AgGa2AsTe2 (I-4m2); DFT-PBEsol; elastic tensor component C44 25.98 GPa; Poisson's ratio from the Hill-averaged bulk and shear moduli 0.329; longitudinal acoustic velocity (polycrystalline average) 3.749 km/s; polycrystalline transverse sound velocity 1.892 km/s; Debye temperature from elastic constants 209.6 K
Co3Pt3Ni2 (Fmmm); PET-OMat-S (machine-learned potential); VRH shear modulus G 100.8 GPa; VRH Young's modulus 257.2 GPa; maximum phonon frequency at Γ (simulation cell) 252.9 cm^-1; Poisson's ratio from the Hill-averaged bulk and shear moduli 0.275; longitudinal acoustic velocity (polycrystalline average) 4.784 km/s; polycrystalline transverse sound velocity 2.664 km/s
Ga4Br3Cl (Cm); rVV10; average bond length from Cl to its 2 closest atoms 2.472 angstrom; average bond length from Br to its 2 closest atoms 2.609 angstrom
NiCu3 (Pmmm); MS1; calculated band-gap energy 0.00 eV; vs lab value: Cu0.75Ni0.25 (alloy, Fm-3m): band gap = 0 eV (metallic, no gap)
Y2TiAl9 (P-3m1); DFT-PBEsol; enthalpy of formation -0.41 eV/atom
Li3TaSe4 (P-43m), on the lattice of Li3VSe4; DFT-PBEsol; calculated Eg^dir 2.853 eV
Ru4RhAl5 (P4/m); PET-OMAD-S (machine-learned potential); incompressibility 202 GPa
Cs2PdH4 (P42/mnm); DFT-PBEsol; calculated band-gap energy 3.00 eV
Ag2HgBr2I2 (P1); PET-OMat-S (machine-learned potential); enthalpy of formation -0.47 eV/atom
VOsSb (F-43m); PET-OMat-S (machine-learned potential) (remark: without LO-TO splitting); ω_max(Γ) 196 cm^-1
TaNbV2O10 (Amm2); DD-PBE0+SOC; calculated Eg^dir 3.397 eV
Al6As5N (P31m); DFT-r2SCAN; κl,avg (300 K) 35.16 W m-1 K-1; 300 K lattice thermal conductivity (LTC) transverse to the c axis 35.17 W m-1 K-1; lattice thermal conductivity in the c direction at 300 K 35.15 W m-1 K-1; average lattice thermal conductivity of the isotopically pure crystal at 300 K 35.17 W m-1 K-1
Cd2YSnN (P4/mmm); DFT-PBEsol; elastic tensor component C33 200.7 GPa; elastic tensor component C44 45.48 GPa; direction-averaged Drude plasma frequency 3.932 eV; ħω_p,ab 4.112 eV; free-carrier plasma energy in the c direction 3.545 eV; (ρλ)_avg over directions 24.51 10⁻¹⁶ Ω m²
Ga2S2BrI (Pmm2); r²SCAN+D3(BJ) (remark: without LO-TO splitting); ω_max(Γ) 353 cm^-1
Y2C electride (R-3m), +3% shear strain between [11-20] and [1-100]; DFT-r2SCAN; lowest zone-center optical phonon frequency (negative if imaginary) 128.4 cm^-1
Rb3CdH5 (I4/mcm); r²SCAN+D4; harmonic average of the effective mass of holes over crystal directions 1.202 m0
MgCu2SnTe4 (I-42m); r²SCAN+rVV10 (remark: doubtful); electron band mass 0.08 m0
4H-ZnS, +2.4% uniaxial strain along [11-20]; DFT-PBEsol; calculated Eg^dir 2.030 eV; vs lab value: unstrained ZnS (4H, P63mc): band gap = 3.85 eV
KYS2 (P63/mmc), on the lattice of RbYS2; DD-r²SCANH; calculated band-gap energy 4.09 eV; vs lab value: KYS2 (R-3m): band gap = 4.01 eV (doped, band edge in photoluminescence excitation)
Rb3LuBr5Cl (P1); DFT-HSE06; atomic volume 40.2 Å³/atom
SrMgIn3 (I-4m2); rSCAN (remark: doubtful: it includes the strain energy of another functional's geometry); enthalpy of formation -0.44 eV/atom
NiSn (P63/mmc); DFT-PBEsol; DOS within ~0.2 eV of EF 0.522 states/eV per atom; mean Fermi speed 6.932 10⁵ m/s; direction-averaged Drude plasma frequency 7.022 eV; ħω_p,ab 7.738 eV; free-carrier plasma energy in the c direction 5.310 eV; (ρλ)_avg over directions 8.375 10⁻¹⁶ Ω m²
ScTiB4 (Immm); DFT-PBEsol; resistivity ρ at 300 K 6.9 μΩ-cm
K3NaN4Br2 (Cm); HSEsol; atomic volume 23.2 Å³/atom